{"formula": "PbSrTi2O6", "sg": "P4mm", "xc": "WC", "average volume per atom [Å³/atom]": 12.1}
{"formula": "SnZnLi2S4", "sg": "I-4, #82", "xc": "PBE", "average volume per atom [Å³/atom]": 21.9}
{"formula": "fluorite-type strontium chloride", "sg": "Fm-3m, #225", "experiment": "volume 28.30 Å³/atom (diffraction)", "xc": "r²SCAN", "average volume per atom [Å³/atom]": 28.6}
{"formula": "ZnPb4Se5", "sg": "I4/mmm, #139", "xc": "GFN1-xTB (tight binding)", "average volume per atom [Å³/atom]": 25.5}
{"formula": "PdNi7Si8", "sg": "Cm", "case": "-3% biaxial strain in the (001) plane", "xc": "PBEsol", "average volume per atom [Å³/atom]": 11.9}
{"formula": "LaOH", "sg": "Fddd, #70", "xc": "r²SCAN+rVV10", "average volume per atom [Å³/atom]": 17.3}
{"formula": "Co3Fe", "sg": "Pm-3m, #221", "xc": "r²SCAN+rVV10", "average volume per atom [Å³/atom]": 10.9}
{"formula": "TiWNb2O8", "sg": "Pm, #6", "case": "(001) in-plane biaxial strain of +1.6%", "xc": "r²SCAN", "average volume per atom [Å³/atom]": 11.4}
{"formula": "InAuO3", "sg": "C2/c, #15", "xc": "PET-MAD-S 1.6 (machine-learned potential)", "average volume per atom [Å³/atom]": 13.4}
{"formula": "copper(II) selenide (CuSe)", "sg": "P4/nmm, #129", "case": "(001) in-plane biaxial strain of +2.4%", "experiment": "unstrained CuSe (P63/mmc): volume 19.31 Å³/atom (diffraction)", "xc": "PBE+D3(BJ)", "average volume per atom [Å³/atom]": 18.5}
{"formula": "monoclinic zirconia", "sg": "P21/c, #14", "case": "uniaxially strained by -1% along [001]", "experiment": "unstrained ZrO2 (P21/c): volume 11.73 Å³/atom (298 K, diffraction)", "xc": "rigid-ion Morse (force field)", "average volume per atom [Å³/atom]": 11.7}
{"formula": "cubic K2SnCl6", "sg": "Fm-3m", "case": "+2% uniaxial strain along [111]", "experiment": "unstrained K2SnCl6 (Fm-3m): volume 27.64 Å³/atom (diffraction)", "xc": "r²SCAN", "average volume per atom [Å³/atom]": 28.1}
{"formula": "Cd4MgBaSb4", "sg": "P2/m, #10", "xc": "r²SCAN", "average volume per atom [Å³/atom]": 29.9}
{"formula": "SnCdO2", "sg": "P4mm, #99", "xc": "rev-vdW-DF2", "average volume per atom [Å³/atom]": 17.4}
{"formula": "ordered In0.5Sc0.5N", "sg": "P3m1, #156", "case": "50% unlike-species pairs, P3m1 ordering", "xc": "PET-MAD-S 1.6 (machine-learned potential)", "average volume per atom [Å³/atom]": 15.0}
{"formula": "ZrTaF6", "sg": "Fm-3m", "xc": "r²SCAN", "average volume per atom [Å³/atom]": 17.9}